DFT results

Q: What does PBE give for indium aluminum nitride (InAl$_2$N$_3$) [Cmc2$_1$]?
A: The V/N is 12.2 Å³/atom.

Q: What does WC give for the (101) surface plane of cobalt nickel silicide (CoNiSi$_4$) [P4/mmm] (film 6.2 angstroms in thickness) (remark: doubtful)?
A: The DOS near E$_F$ (about ±0.2 eV) is 0.228 states/eV per atom.

Task: estimate the LDA result for a nanosheet of WMoS$_3$Se [Cm] (1-layer slab) (remark: doubtful).
Answer: ionization potential 6.12 eV

Q: What does SevenNet-0 (machine-learned potential) give for Si3GeN4O2 [P1]?
A: The V/N is 12.6 Å³/atom.

Task: estimate the PBEsol result for a substitutional Zr impurity at the Ti site in titanium vanadium silicide (TiVSi$_4$) [C2] (substituted fraction x = 1/6).
Answer: DOS near E$_F$ (about ±0.4 eV) 0.492 states/eV per atom

Task: estimate the PBEsol result for the (110) surface of LuAuSn [F-43m] (4.6 Å film).
Answer: mean distance to the closest neighbouring atom 2.750 angstrom, height difference between the highest and lowest nuclei in the film 2.522 angstrom and shortest interatomic distance 2.696 angstrom

Task: estimate the PBEsol result for the cuprite-type silver oxide (111) surface (film 10.9 angstroms in thickness).
Answer: EA 4.64 eV

Q: What does GW (G0W0@PBEsol) give for Si$_2$GeO$_6$ [C2]?
A: The theoretical energy band gap is 7.82 eV.

Q: What does PBE+rVV10L give for the (010) surface of W2GeSi3 [Amm2] (9.2 Å film) (remark: doubtful: it includes the strain energy of another functional's geometry)?
A: The surface energy γ is 2.38 J m⁻².

Measurements on YAuSn (P63mc) find a volume of 22.87 Å³/atom (diffraction).
Task: estimate the PET-OMAD-S (machine-learned potential) result for half-Heusler YAuSn.
Answer: V/N 24.4 Å³/atom

Task: estimate the PBEsol result for the (100) surface plane of Mn-Fe-Co compound Mn$_2$Fe$_2$Co [C2/m] (film 11.5 angstroms in thickness).
Answer: surface energy γ 3.26 J m⁻²

As measured, ZrSi2 (Cmcm) has a work function of 3.9 eV (approximate mid-value of reported values).
Q: What does PBEsol give for the (110) surface plane of zirconium disilicide (ZrSi$_2$) [Fddd] (film 8.8 angstroms in thickness)?
A: The work function Φ is 3.55 eV.

In experiments on ZrO2 (phase not stated), the band gap is 5.8 eV (indirect).
Task: estimate the LDA result for ferroelectric orthorhombic zirconia.
Answer: theoretical maximum gap around the Fermi energy 3.736 eV and theoretical energy of the lowest unoccupied state relative to the highest occupied state 3.736 eV

Q: What does PBEsol give for InGaPSb [Pm]?
A: The V/N is 26.9 Å³/atom.

Q: What does PBEsol give for the (11-20) surface of Y3Si2I [P-3m1] (4.1 Å film)?
A: The surface energy γ is 1.09 J m⁻².

Task: estimate the PBE+D3(BJ) result for a nanosheet of hafnium zirconium sulfide (HfZrS$_4$) [C2/m] (1-layer slab).
Answer: ionization potential 6.37 eV

Q: What does MACE-MPA-0 (machine-learned potential) give for HfZrGe2O8 [P422]?
A: The V/N is 10.6 Å³/atom.

Task: estimate the rev-vdW-DF2 result for a substitutional Cl impurity at the S site (site 1 of 3) in Pt$_4$S$_3$Se$_5$ [P3m1] (substituted fraction x = 1/9).
Answer: energy of substitution 0.51 eV

Q: What does LDA give for the (100) surface plane of indium gallium arsenide (In$_3$Ga$_2$As$_5$) [I-4m2] (film 6.4 angstroms in thickness)?
A: The EA is 4.64 eV.

Q: What does PBE give for the chalcopyrite CuBS$_2$ (110) surface (film 5.3 angstroms in thickness)?
A: The mean distance to the closest neighbouring atom is 1.962 angstrom, the height difference between the highest and lowest nuclei in the film is 4.365 angstrom and the shortest interatomic distance is 1.794 angstrom.

Q: What does r2SCAN give for the PNbS$_4$ (100) surface [I-4] (film 14.1 angstroms in thickness) (remark: doubtful: the cells may differ in a second way, such as a distortion that only some of them made, so their differences needn't come from the stated change)?
A: The surface energy γ is -0.06 J m⁻².

Task: estimate the PBEsol result for B19 WIr [Pmma].
Answer: DOS near E$_F$ (about ±0.2 eV) 0.622 states/eV per atom and mean Fermi velocity ⟨v$_F$⟩ 5.403 10⁵ m/s

Task: estimate the r2SCAN result for Bi substituting for S in Sn2SSe3 [P3m1] (1 in 4) (remark: doubtful: it includes the strain energy of another functional's geometry).
Answer: energy of substitution 1.94 eV

Q: What does PBE give for HgMgZn$_4$S$_4$Se$_2$ [Cm]?
A: The CBM effective mass is 0.14 m₀.

Task: estimate the PBEsol result for titanium niobium nitride (Ti$_3$Nb$_2$N$_5$) [I4/mmm].
Answer: ΔH$_f$ -1.66 eV atom⁻¹

Q: What does PBE give for the (010) surface plane of tungsten vanadium oxide (WVO$_4$) [Cmmm] (film 10.3 angstroms in thickness)?
A: The DOS near E$_F$ (about ±0.2 eV) is 0.493 states/eV per atom, the spin polarisation of the electronic states near the Fermi level is 48.88 % and the maximum spin magnetic moment on a single atom is 1.795 Bohr magnetons.

Q: What does PBE+D3(BJ) give for a nanosheet of BiSbSe$_2$Te [R-3m] (thickness of 2 layers)?
A: The cleavage energy E$_{cl}$ is 0.43 J m⁻².

Task: estimate the PBEsol result for a substitutional Al impurity at the Si site in Ge$_3$Si$_3$N$_8$ [P-6] (substituted fraction x = 1/6).
Answer: energy of substitution 1.40 eV

Q: What does PBE give for the Heusler Ni$_2$MnIn (110) surface (film 4.3 angstroms in thickness)?
A: The mean distance to the closest neighbouring atom is 2.508 angstrom, the height difference between the highest and lowest nuclei in the film is 2.820 angstrom and the shortest interatomic distance is 2.451 angstrom.

Q: What does r2SCAN give for Au$_3$AsS$_3$ [R3c] (remark: doubtful: it includes the strain energy of another functional's geometry)?
A: The ΔH$_f$ is -0.12 eV atom⁻¹.

Q: What does PBE give for a neutral La vacancy (next to 2 Bi and 4 Sb) in lanthanum bismuth antimonide (La$_4$BiSb$_3$) [Pm-3m] (32-atom host supercell, chemical potentials taken from the elemental phases)?
A: The formation energy E$_f$ is 5.15 eV.

Q: What does WC give for a neutral Al vacancy (next to 1 As and 3 P) in Al2PAs [R3m] (28-atom cell) (remark: doubtful: the moment doesn't fit the electron count, so bands are partly filled on this k-mesh)?
A: The total magnetic moment per cell is 1.667 Bohr magnetons and the maximum spin magnetic moment on a single atom is 0.140 Bohr magnetons.